Calculations on CsCl-type thallium(I) bromide with PBE yield an average volume per atom of 33.1 Å³/atom. Measurements on it find a volume of 31.52 Å³/atom (diffraction).
With GFN1-xTB (tight binding), we obtain for zinc blende Si0.5Ge0.5 (-1.5% biaxial strain in the (001) plane) an average volume per atom of 22.8 Å³/atom.